Q: What does TM give for pyrite-type palladium diselenide?
A: The volume is 20 Å3/atom.
In the lab, PdSe2 (Pbca) shows a volume of 21.20 Å³/atom (diffraction).

Q: What does MACE-MPA-0 (machine-learned potential) give for AlIn$_2$Sb$_3$ [I4/mmm] (-3% uniaxial deformation along [110])?
A: The volume is 27 Å3/atom.

Task: estimate the GFN1-xTB (tight binding) result for Pd$_7$Ta [I4/mmm].
Answer: volume 15 Å3/atom

Q: What does r2SCAN+rVV10 give for BaCaFeO$_6$Sr [P4$_2$/mmc] (remark: doubtful: it includes the strain energy of another functional's geometry)?
A: The energy per atom referenced to the F$\bar{4}$3m atomic arrangement is -2.178 meV atom⁻¹.

Q: What does GGA-PBEsol give for Ce$_2$CuMg$_4$Pt [Amm2] (strained +2.25% in shear between [100] and [010])?
A: The mean nearest-neighbour (NN) spacing is 2.786 angstrom, the shortest Ce–neighbor distance in the first coordination shell is 2.895 angstrom and the longest Ce bond length in the first coordination shell is 3.432 angstrom.

Q: What does GLLB-SC give for germanium disulfide [I$\bar{4}$2d]?
A: The conduction-band effective mass is 0.96 m0.

Task: estimate the GGA-PBEsol result for Au$_5$Ca [P6/mmm].
Answer: bulk elastic modulus 121 GPa

Q: What does optB88-vdW give for ordered GaTe$_{0.5}$S$_{0.5}$ [P4/mmm]?
A: The computed E$_g$ is 0.0 eV.